Pt₇Si₄ (Imm2), +1% (100) biaxial strain by PBEsol => mean density of states in a window of roughly ±0.4 eV centred on EF 0.324 states/eV per atom, elastic strain energy 0.989 meV/atom, average in-plane stress (tensile positive) 1.320 GPa
rock-salt columbium carbide (Fm3̄m) by PBE => B0 301 GPa [lab value: bulk modulus 320 GPa (298 K, isothermal)]
ordered In₀.₂₅Ga₀.₇₅Se₀.₅S₀.₅ (P3m1), +3% (0001) biaxial strain by PBE+D3(BJ) => electron effective mass 0.09 m_0
MoNbS₈W₂ (P3m1) by GFN1-xTB (tight binding) (remark: doubtful: it relaxed to a cell whose proportions differ from the given one's by over 8%) => mean density of states in a window of roughly ±0.4 eV centred on EF 0.260 states/eV per atom
In7P3Sb4 (Imm2) by PBE => unit-cell parameter a 4.491 angstrom, cell parameter along the b axis 4.491 angstrom, lattice constant c 44.32 angstrom, mass per unit volume 5.141 g/cm³, average distance from each atom to its closest neighbor 2.723 angstrom
N₂NbV (Pmm2), +1.6% (001) biaxial strain by r²SCAN => mean atomic volume 10.0 Å^3/atom
AsGaP₂Sb₂ (Cm) by PBE => formation energy per atom 0.05 eV per atom
Br₃ClMgNi, freestanding sheet by PBEsol => average distance from each atom to its closest neighbor 2.478 angstrom, vertical distance between the top and bottom atoms 2.901 angstrom, unit-cell parameter a 3.656 angstrom, cell parameter along the b axis 6.330 angstrom, average of the 6 shortest interatomic distances from the Ni site 2.500 angstrom
Ba₂O₆TaTi (P4/mmm) by SevenNet-0 (machine-learned potential) => mean atomic volume 13.7 Å^3/atom
scheelite zirconium orthogermanate, under uniaxial strain of +1.5% in the [001] direction by rigid-ion Morse (force field) => elastic strain energy 2.339 meV/atom, uniaxial stress σ (positive in tension) 4.590 GPa
wurtzite cadmium monosulfide (P6₃mc) by PET-OMat-S (machine-learned potential) => formation energy per atom -0.65 eV per atom [lab value: formation enthalpy -161.9 kJ/mol (hexagonal)]
cubic Laves phase CaNi₂ by PBE (remark: doubtful: it includes the strain energy of another functional's geometry) => formation energy per atom -0.17 eV per atom
C₆Pd (P6/mmm) by PBEsol => mean atomic volume 9.4 Å^3/atom
ordered InTe₀.₅S₀.₅ (Ama2), under 2 GPa by LDA => mean atomic volume 25.1 Å^3/atom
rock-salt CaS (Fm-3m) by PBE => direction-averaged optical dielectric constant 4.990, polarization-averaged long-wavelength refractive index 2.234, refractive index difference ne − no 0.000
ordered Mg₀.₅Zn₀.₅Te (P3m1), -2.4% (0001) biaxial strain by CHGNet 0.3.0 (machine-learned potential) => elastic strain energy 4.642 meV/atom, average in-plane stress (tensile positive) -0.911 GPa
ordered In₀.₅Al₀.₅P (P4̄m2), +2.4% strain along the [001] axis, no transverse cell relaxation by PBEsol => lowest Γ-point phonon frequency excluding acoustic modes (imaginary reported as negative) 99.29 1/cm, direction-averaged optical dielectric constant 9.698
AgCu2Sn (F-43m) by revTPSS => mean density of states in a window of roughly ±0.2 eV centred on EF 0.218 states/eV per atom, average vF 12.33 10⁵ m/s
MoSTe (R3m), -3% biaxial strain in the (0001) plane by PBE0 => calculated band gap 1.55 eV
Bi2Sb2S3Se3 (R3m), at 1 GPa by PBE+D3(BJ) => calculated band gap 0.24 eV
defect pyrochlore CsO₆W₂, +1% (001) biaxial strain by PBEsol (remark: doubtful) => mean density of states in a window of roughly ±0.4 eV centred on EF 0.502 states/eV per atom
diantimony tritelluride, freestanding sheet, uniaxially strained by -0.8% along a shortest lattice vector by LDA => E_vac − E_CBM 4.31 eV
Hf₂N₅NbTi₂ (R3m), -0.5% (0001) biaxial strain by PET-OMat-S (machine-learned potential) => mean atomic volume 10.7 Å^3/atom
O'3-sodium nickel dioxide by PBE (remark: not the ground state) => highest Γ-point phonon frequency of the simulation cell 559.3 1/cm, largest atomic spin magnetic moment 0.677 μ_B [lab value: ordered moment 1 μB (monoclinic Jahn-Teller distorted layered structure, powder, for Ni, neutron diffraction)]